First-principles data

Experiment gives unstrained MoNi4 (I4/m) a volume of 11.66 Å³/atom (diffraction). At the PET-OMat-S (machine-learned potential) level, tetragonal MoNi4 in I4/m, No. 87 (uniaxial [110] strain of +1.5%) shows a cell volume per atom of 11.7 Å³/atom.